[HSE] Al5N3O3 in Pmm2: calculated VBM–CBM gap = 5.04 eV
[r2SCANh] Sr9Ga20O34Cl10 in P-3: calculated VBM–CBM gap = 3.63 eV
[HSE] β-V2O5 in P21/m: calculated VBM–CBM gap = 2.89 eV [lab value: V2O5 (Pmmn): band gap = 2.4 eV]
[GW (G0W0@HSE06)] Cd2InNaS4 in R32, start: HSE06: calculated VBM–CBM gap = 3.48 eV
[r2SCAN+U] HO2Ti in Pnma: calculated VBM–CBM gap = 1.55 eV
[GW (G0W0@HSE06)] Rb3S2Se in P321: calculated VBM–CBM gap = 3.87 eV
[GW (G0W0@r2SCAN)] BaHfSe3 in Pnma, start: r²SCAN: calculated VBM–CBM gap = 1.43 eV
[r²SCAN] N3Nb2 in Fddd: calculated VBM–CBM gap = 0.00 eV
[r2SCAN+rVV10] Ge2S6Te in C2221: calculated VBM–CBM gap = 1.96 eV
[HSE] GdSbO3 in P21/m: calculated VBM–CBM gap = 2.85 eV
[r²SCAN] LiMgN6Ti3V in C2: calculated VBM–CBM gap = 0.00 eV
[r²SCAN] CoIn2Ir3Ni in Aem2: calculated VBM–CBM gap = 0.00 eV
[r2SCAN+rVV10] GeInSb in I4/mmm: calculated VBM–CBM gap = 0.00 eV
[r²SCAN] MgFeCu2 in P1: calculated VBM–CBM gap = 0.00 eV
[DD-r2SCANH] titania (TiO2) in P42/nnm: calculated VBM–CBM gap = 5.97 eV [lab value: TiO2 (anatase, I41/amd): band gap = 3.2 eV]
[r2SCAN+rVV10] Mg2Sc2Se5 in C2/m: calculated VBM–CBM gap = 1.47 eV
[r2SCAN+rVV10] BiCu2Pd in Fm-3m: calculated VBM–CBM gap = 0.00 eV
[HSE] pyrochlore yttrium dititanate: calculated VBM–CBM gap = 4.50 eV
[r²SCAN] Ge3Rh3Ta in P63/mmc: calculated VBM–CBM gap = 0.00 eV
[HSE] O4ReSi in C2/m: calculated VBM–CBM gap = 1.99 eV
[r²SCAN] Ba2Ga2Se5 in Pbca: calculated VBM–CBM gap = 2.21 eV
[HSE] vanadium monotelluride (VTe) in P4/nmm: calculated VBM–CBM gap = 0.44 eV
[r²SCAN] GeMnTi6 in P21/m: calculated VBM–CBM gap = 0.00 eV
[HSE] CuN3Si2 in Imm2: calculated VBM–CBM gap = 3.10 eV
[HSE] GaHf4Sb3 in R3: calculated VBM–CBM gap = 0.00 eV
[HSE] Cs2Si4Sr in R3: calculated VBM–CBM gap = 2.13 eV
[HSE06+D3] GeSe6Y2Zr in P-1: calculated VBM–CBM gap = 0.83 eV
[r²SCAN] CaCl6Gd2KO5Y3 in Cm: calculated VBM–CBM gap = 0.69 eV
[HSE] ordered Mg0.25Hg0.25Zn0.5Te in I-4: calculated VBM–CBM gap = 1.78 eV
[r2SCAN+rVV10] AgSiTe2 in P21/c: calculated VBM–CBM gap = 0.71 eV
[HSE] CsMg(BF4)3 in R-3: calculated VBM–CBM gap = 10.40 eV
[HSE] Ag2S4SiZn in Pc: calculated VBM–CBM gap = 3.00 eV [lab value: band gap = 3.28 eV (monoclinic, direct)]